[HLE17] Cu2SiSeTe2 (Cmc21), (110) surface plane, 12.1 Å film: conduction band minimum below the vacuum level = 5.83 eV
[DFT-HSE06] La3Sb (Pm-3m), Sb-site Si, 1 in 8: DOS within ~0.4 eV of E_F = 0.956 states/eV per atom
[DFT-PBEsol] NiNa2Se2 (Cmc21): speed of sound (shear waves, polycrystal) = 1.904 km s⁻¹, elastic-constant Debye temperature T_D = 230.4 K
[DFT (LDA)] GaB4P5 (R3m), neutral Ga self-interstitial, 40-atom cell, from the pure elements (remark: doubtful: it includes the strain energy of another functional's geometry): defect formation enthalpy ΔH_f = 3.81 eV
[DFT-PBEsol] Pd2Mg4Ca (P42/mnm), Mg-site Sn, 1 in 16: substitution energy = -0.68 eV
[r2SCAN+SOC] SnRhLa (P-62m), (10-10) surface plane, 19.3 Å film: WF = 2.65 eV
[r2SCAN+SOC] Zn2AgAu2Ca (P-3m1) (remark: doubtful: it includes the strain energy of another functional's geometry): formation enthalpy = -0.45 eV/atom
[DFT-PBEsol] Rh2Cr, slab model of the (010) surface, about 14 Å thick ({10-10} on the underlying hexagonal axes): theoretical electronic band gap = 0.00 eV
[DFT-PBEsol] Co2FeSi (Fm-3m): a-axis lattice constant = 5.550 Å; vs experiment: a = 5.64 Å (L2_1 Heusler, powder X-ray diffraction)
[vdW-DF2] trirutile Bi2MgO6, Bi-site Au, 1 in 8 (remark: doubtful: it includes the strain energy of another functional's geometry): substitution energy = 3.59 eV
[r2SCAN+D3(BJ)] Li2HfTeO6 (R3), neutral O vacancy (4-fold site), 70-atom cell, from the pure elements (remark: doubtful: the cell isn't fully relaxed): defect formation enthalpy ΔH_f = 3.35 eV
[DFT-PBEsol] LaVO4 (I41/a), (001) surface, 11.9 Å film: VBM depth below vacuum = 6.82 eV